First-principles data

RPBE gives FeNi (#99) a D(E) averaged from about 0.2 eV below to about 0.2 eV above EF of 0.748 states/eV per atom, a degree of spin polarisation around EF of -55.87 % and a largest local spin magnetic moment μ_spin of 2.728 μB. Measurements on FeNi (alloy, Fm-3m) find an ordered moment of 2.6 μB (for Fe, neutron diffuse scattering).

PBEsol predicts that the AuCoFe₂(110) surface (#47) (8.5 Å film) has a calculated band gap of 0.00 eV.

optB88-vdW gives the D019 SnNi₃(0001) surface (8.5 Å film) (remark: doubtful: it includes the strain energy of another functional's geometry) a surface energy γ of 1.66 J/m^2.

PBE gives the (010) surface of K2AgTaS4 (Fddd) (13.5 Å film) a surface energy γ of 0.17 J/m^2.

PBE predicts that ordered Ta₀.₂₅Nb₀.₇₅O₂ (#65) has a D(E) averaged from about 0.4 eV below to about 0.4 eV above EF of 0.475 states/eV per atom.

optB88-vdW gives LaNiPt4 (Cmmm) an atomic volume of 18.1 A^3/atom.

PBE+D3 gives a 2D sheet of Sn₃S₂Te₃Se (remark: doubtful) an E_vac − E_VBM of 5.49 eV.

PBE gives the Br_{S} defect in beta-NaS (1 in 16) an a of 4.507 Å, a c of 10.59 Å, an avg. dopant–NN distance of 2.912 Å and an atomic volume change ΔΩ/Ω0 of 2.162 %.